DFT results

When Co2TaAl in P4/mmm is calculated with PET-OMat-S (machine-learned potential), the atomic volume is 13 Å3/atom.
When Br<sub>6</sub>MgSn in P312 is calculated with WC, the atomic volume is 28 Å3/atom.
When Ge<sub>2</sub>O<sub>8</sub>SiSn in Pmmm is calculated with DD-r²SCANH, the calculated energy gap is 4.6 eV.
We ran DFT (PBEsol) on AsBa<sub>2</sub>BiZn in Cmc2<sub>1</sub> and found that its cell length a is 4.397 Å, its cell parameter along the b axis is 18.13 Å, its lattice constant c is 8.315 Å, its D<sub>calc</sub> is 6.253 g/cm^3 and its average nearest-neighbor distance is 2.838 Å.
We ran rev-vdW-DF2 on zinc blende cadmium selenide and found that its atomic volume is 29 Å3/atom. Measurements on CdSe (P63mc) find a volume of 28.05 Å³/atom (diffraction).
When Pb<sub>2</sub>SeTe<sub>3</sub>Zn<sub>2</sub> in Pmm2 is calculated with r2SCAN meta-GGA, the D<sub>calc</sub> is 7.476 g/cm^3, the average nearest-neighbor distance is 2.860 Å, the cell length a is 4.167 Å, the cell parameter along the b axis is 6.206 Å, the lattice constant c is 8.649 Å and the mean distance between the zinc site and the 6 closest atoms is 2.912 Å.
We ran HSE06 hybrid DFT on CaO<sub>8</sub>S<sub>2</sub>Sr in R-3 (-0.8% [0001] uniaxial strain) and found that its calculated energy gap is 8.1 eV.
When Re3ZrS4Te4 in R3m is calculated with MACE-MPA-0 (machine-learned potential) (remark: without LO-TO splitting), the ω<sub>max</sub>(Γ) is 387 cm^-1.